Computed values

crystal, symmetry, system, measured, method, remark, result
hexagonal stannic oxide, P6₂22, -, SnO2 (P42/mnm): volume 11.92 Å³/atom (diffraction), PET-MAD-S 1.6 (machine-learned potential), -, mean atomic volume 22.5 Å³ per atom
triclinic ordered AgMg₀.₅Hg₀.₅AsS₃, P1, -, -, DFT-LDA, -, hole eff. mass (directional harmonic avg.) 0.687 m₀
trigonal Al₂BP₃, P3m1, -, -, DFT (PBEsol), -, hole eff. mass (directional harmonic avg.) 0.410 m₀
cubic Li₂Eu, Fd3̄m, -, -, DFT (PBEsol), -, DOS within ~0.2 eV of EF 0.913 states/eV per atom; spin polarization near EF 49.68 %; highest spin moment of any atom 6.741 Bohr magnetons
tetragonal ordered KAgSe₀.₅Te₀.₅, P4mm, +0.8% [001] uniaxial strain, -, DFT (PBE), without LO-TO splitting, ω_max(Γ) 130 1/cm
hexagonal indium(II) selenide, P6₃/mmc, -, -, MS2, -, DOS within ~0.2 eV of EF 0.360 states/eV per atom
tetragonal In₅GaP₆, P4̄m2, +2% [001] uniaxial strain, -, PET-OMat-S+D3(BJ) (machine-learned potential), -, mean atomic volume 24.8 Å³ per atom
trigonal ordered GaTe₀.₂₅Se₀.₆₂₅S₀.₁₂₅, P3m1, -, -, PET-MAD-S 1.6+D3(BJ) (machine-learned potential), -, mean atomic volume 25.4 Å³ per atom
rhombohedral ordered In₀.₄Ga₀.₂Al₀.₄As, R3m, -, -, PBE0, -, calculated band-gap energy 1.66 eV
orthorhombic SnCd₂F₆, Cmcm, -, -, DFT (PBE), doubtful, hole eff. mass (directional harmonic avg.) 3.944 m₀; frequency of the highest optical mode at Γ in the computed cell 353.3 1/cm
ScVZn2, P4/mmm, -, -, DFT (PBEsol), -, DOS within ~0.2 eV of EF 0.862 states/eV per atom; average vF 2.006 10⁵ m/s; spin polarization near EF -14.63 %; highest spin moment of any atom 1.344 Bohr magnetons
orthorhombic NaCoMnO₄, Pmmn, -, -, DFT (r2SCAN), -, net magnetization 0.43 μB per atom
hexagonal MgCo₂, P6₃/mmc, FM state, -, DFT-LDA, -, spin polarization near EF -42.69 %; highest spin moment of any atom 1.192 Bohr magnetons
monoclinic ordered InP₀.₈As₀.₂, Cm, -, -, DFT (r2SCAN), -, mean atomic volume 26.3 Å³ per atom
tetragonal LuBiAl₂O₆, P4/mmm, -, -, DFT (r2SCAN), -, calculated density 8.695 g/cm^3; avg. NN distance rNN 2.004 Å; lattice parameter a 5.247 Å; cell parameter along the c axis 3.704 Å; mean bond length between the Lu site and its 12 nearest neighbours 2.601 Å
HfZr3O8, I-42m, -, -, DFT (PBEsol), -, calculated lowest direct band-gap energy E_dir 4.111 eV
rhombohedral WRu, R3̄m, -, -, DFT (PBEsol), -, DOS within ~0.2 eV of EF 0.917 states/eV per atom; average vF 5.720 10⁵ m/s
L12 Ni3Fe, Pm-3m, -, volume 11.14 Å³/atom (diffraction), DFT (PBEsol), -, mean atomic volume 10.6 Å³ per atom
monoclinic ordered PdGe₀.₁₂₅Si₀.₈₇₅, Cm, -, -, SevenNet-0 (machine-learned potential), doubtful: it relaxed to a cell whose proportions differ from the given one's by over 8%, E_form -0.54 eV atom⁻¹
cubic ordered Sr₀.₅Ca₀.₅HfO₃, Fm3̄m, -, -, DFT (PBEsol), -, E_form -3.41 eV atom⁻¹
NbN, Fm-3m, -, volume 10.57 Å³/atom (diffraction), DFT (PBE), -, mean atomic volume 10.9 Å³ per atom
rhombohedral ThAl₂C, R3̄m, -, -, MACE-MPA-0 (machine-learned potential), without LO-TO splitting, ω_max(Γ) 1013 1/cm
tetragonal Cd₂HgTe₃, I4̄m2, "(001)-plane biaxial strain: -2.4%, cell clamped out of plane", -, DFT (r2SCAN), -, lowest zone-center optical phonon frequency (negative if imaginary) 19.44 1/cm
hexagonal ordered In₀.₅Ga₀.₅Se, P6₃mc, -, -, PBE+D3(BJ), -, effective mass of electrons 0.08 m₀